PET-OMAD-S (machine-learned potential) gives Ta2C3 (space group Pnma) (remark: without LO-TO splitting) a top zone-centre optical mode of 1306 cm^-1. PBE predicts that hexagonal Gd2O3 (+1.6% [0001] uniaxial strain) has an a-axis lattice constant of 3.729 Å, a cell parameter along the c axis of 6.056 Å, a mass density of 8.255 g cm⁻³, an average nearest-neighbor distance of 2.324 Å, a minimum distance from Gd to its nearest neighbors of 2.247 Å and a distance from Gd to its farthest first-shell neighbor of 2.629 Å. Measurements on unstrained Gd2O3 (phase not stated) find a density of 7.41 g/cm³ (theoretical density). r2SCAN gives HfTa2ZrSi4 (space group Pmm2) (under biaxial strain of +2% in the (001) plane, other dimensions fixed) (remark: doubtful) an energy relative to the unstrained structure of 14.96 meV atom⁻¹. CHGNet 0.3.0 (machine-learned potential) gives Sn2SSe (space group Pmm2) a V/N of 26.6 Å^3/atom. GFN1-xTB (tight binding) predicts that Ti4AlN3 (space group P63/mmc) (-2% biaxial strain in the (0001) plane) has a V/N of 10.0 Å^3/atom. Experimentally, unstrained Ti4AlN3 (P63/mmc) has a volume of 11.33 Å³/atom (diffraction). r2SCAN+D3(BJ) gives 1T-TiSe2 (space group P-3m1) (pressure: 6 GPa) (remark: without LO-TO splitting) a top zone-centre optical mode of 341 cm^-1. PBE predicts that Mg2ZnO3 (space group P-3m1) (-0.8% uniaxial strain along [1-100]) has a V/N of 9.7 Å^3/atom. rigid-ion Morse (force field) predicts that Fe2O3 (space group R-3c) has a V/N of 9.5 Å^3/atom. In the lab, Fe2O3 (C2/c) shows a volume of 10.07 Å³/atom (293 K, diffraction). PBE predicts that BiAlO3 (space group R3m) has a m_e* of 0.33 m_e. PBE+SOC predicts that rock-salt NbC (space group Fm-3m) has a DOS within ~0.2 eV of E_F of 0.369 states/eV per atom, a Fermi velocity averaged over the Fermi surface of 7.977 10⁵ m/s, a Hill shear modulus of 202.5 GPa, an isotropic Young's modulus in the Voigt–Reuss–Hill (VRH) scheme of 496.5 GPa, a second-order elastic constant C11 of 659.6 GPa and a second-order elastic constant C12 of 122.7 GPa. In experiments on it, the shear modulus is 167 GPa (average shear modulus), the Young's modulus is 580 GPa, the C11 is 620 GPa (rock salt, single crystal) and the C12 is 200 GPa (rock salt, single crystal). revTPSS gives CsNaH2 (space group R-3m) (remark: doubtful: it includes the strain energy of another functional's geometry) an E_form of -0.16 eV/atom. PBEsol gives L10 FePd (space group P4/mmm) a magnetization M of 1.61 Bohr magnetons per atom. In experiments on Fe0.5Pd0.5 (alloy, Fm-3m), the saturation moment per atom is 1.604 μB. MACE-MPA-0 (machine-learned potential) predicts that WCr3O8 (space group Cmmm) has an incompressibility of 188 GPa. optB86b-vdW gives B2 NbRu a DOS within ~0.2 eV of E_F of 1.612 states/eV per atom and a Fermi velocity averaged over the Fermi surface of 3.287 10⁵ m/s. PBE+U gives Li3LuV4O12 (space group P1) an E_form of -2.60 eV/atom. PBEsol gives KNaNiF4 (space group I4mm) an E_form of -2.25 eV/atom. HSE06 gives an atomically thin sheet of HfS2 an ionisation energy of 6.99 eV. HSE06@PBE gives Sb2Se3 (space group Pnma) (+3% axial strain along [010] at fixed cross-section) a computed VBM–CBM gap of 1.16 eV. Experimentally, unstrained Sb2Se3 (orthorhombic, Pnma) has a band gap of 1.2 eV (0 K, approximate). AM05 predicts that an atomically thin sheet of InS (+1.2% uniaxial strain along the shortest lattice vector) has an electron affinity χ of 4.46 eV. PBEsol predicts that Pd3Ni3GeSi2 (space group P-6) (-3% biaxial strain in the (0001) plane) has a V/N of 12.4 Å^3/atom. LDA gives InGaS2 (space group P4/mmm) (remark: without LO-TO splitting) a top zone-centre optical mode of 256 cm^-1. PBE gives Ba2SrTi3O9 (space group P-3m1) (-3% uniaxial strain along [11-20], other dimensions held) a m_e* of 0.57 m_e. MACE-MPA-0 (machine-learned potential) predicts that AgCuIn2 (space group Pmm2) (remark: without LO-TO splitting) has a top zone-centre optical mode of 168 cm^-1. MS2 gives V2TaMoO8 (space group Cmmm) a computed VBM–CBM gap of 0.00 eV. PBEsol gives TiSiC2 (space group P3m1) (-1% equibiaxial strain in (11-20)) a direction-averaged hole mass m_h (harmonic mean) of 0.603 m_e, an energy relative to the unstrained structure of 3.005 meV atom⁻¹ and a direction-averaged in-plane stress σ_ip (positive for tension) of -3.706 GPa. PET-MAD-S 1.6 (machine-learned potential) gives Li3SI (space group R3) a lowest zone-centre optic mode frequency (negative when imaginary) of 58.36 cm^-1. r2SCAN predicts that FePtNi6 (space group P4/mmm) (-4.5% equibiaxial strain in (001)) has a DOS within ~0.2 eV of E_F of 1.033 states/eV per atom, a DOS spin polarization near E_F of -69.30 % and a highest spin magnetic moment among all atomic sites of 3.057 μ_B. GFN1-xTB (tight binding) gives InGaN2 (space group P3m1) (+1.5% equibiaxial strain in (10-10)) a V/N of 15.2 Å^3/atom. PBEsol gives KScSiO4 (space group P63) an E_form of -2.94 eV/atom. PBEsol gives BaAlBO3F2 (space group P-62c) a computed smallest direct gap of 6.443 eV. When BaAlBO3F2 (P-62c) is measured, the optical gap is 7.52 eV (UV absorption edge). PET-OMat-S (machine-learned potential) gives LuCoMnO4 (space group R3m) (-1.5% equibiaxial strain in (0001)) an energy relative to the unstrained structure of 4.521 meV atom⁻¹ and a direction-averaged in-plane stress σ_ip (positive for tension) of -3.953 GPa. PBEsol predicts that Mg4VN4 (space group P-43m) (+1.2% biaxial strain in the (001) plane) has a magnetization M of 0.11 Bohr magnetons per atom.